DFT results

crystal; space group; case; method; result; measured
MgAlSe2I; P2/m; -; PET-MAD-S 1.6 (machine-learned potential); "GH 19.74 GPa; Young's modulus E in the Hill approximation 49.55 GPa; VRH Poisson's ratio 0.255; longitudinal acoustic velocity (polycrystalline average) 3.860 km/s; isotropic aggregate VS 2.213 km/s; θD from elastic constants 241.9 K"; -
Mo3Al; Fm-3m; -; SevenNet-l3i5 (machine-learned potential); "GH 34.55 GPa; Young's modulus E in the Hill approximation 98.57 GPa; elastic stiffness constant C11 268.2 GPa; elastic stiffness constant C12 201.6 GPa; elastic stiffness constant C44 35.40 GPa; VRH Poisson's ratio 0.427"; -
trirutile-type lithium hexafluorotitanate; -; at the lattice parameters of Li2MnF6; DFT-PBE; "GH 30.83 GPa; Young's modulus E in the Hill approximation 78.78 GPa; elastic stiffness constant C11 91.78 GPa; elastic stiffness constant C12 53.98 GPa; elastic stiffness constant C13 32.44 GPa"; -
Cs2Na2PBr; P4mm; -; DFT-PBE; "GH 6.39 GPa; Young's modulus E in the Hill approximation 16.36 GPa; elastic stiffness constant C11 28.74 GPa; elastic stiffness constant C12 2.23 GPa; elastic stiffness constant C13 8.47 GPa"; -
zinc-blende BP; F-43m; -; DFT-PBE; "GH 162.2 GPa; Young's modulus E in the Hill approximation 364.6 GPa; elastic stiffness constant C11 339.7 GPa; elastic stiffness constant C12 72.77 GPa; elastic stiffness constant C44 184.7 GPa"; shear modulus 136 GPa, Young's modulus 324 GPa, C11 354 GPa (single crystal, picosecond interferometry at room temperature), C12 100 GPa (zincblende, 298 K, Brillouin scattering), C44 160 GPa (293 K)
RuAl2; I4/mmm; -; r2SCAN+rVV10; "GH 139.5 GPa; Young's modulus E in the Hill approximation 335.2 GPa; elastic stiffness constant C11 330.9 GPa; elastic stiffness constant C12 118.6 GPa; elastic stiffness constant C13 120.5 GPa; elastic stiffness constant C33 306.3 GPa"; -
cubic perovskite strontium molybdenum trioxide; -; -; SevenNet-0 (machine-learned potential); "GH 23.45 GPa; Young's modulus E in the Hill approximation 66.96 GPa; elastic stiffness constant C11 171.0 GPa; elastic stiffness constant C12 146.1 GPa; elastic stiffness constant C44 35.76 GPa; VRH Poisson's ratio 0.428"; shear modulus 70 GPa (cubic perovskite)
Co2Ag3Ru; P2/m; -; PET-OMat-S (machine-learned potential); "GH 33.58 GPa; Young's modulus E in the Hill approximation 91.99 GPa; VRH Poisson's ratio 0.370; longitudinal acoustic velocity (polycrystalline average) 4.039 km/s; isotropic aggregate VS 1.837 km/s; θD from elastic constants 249.5 K"; -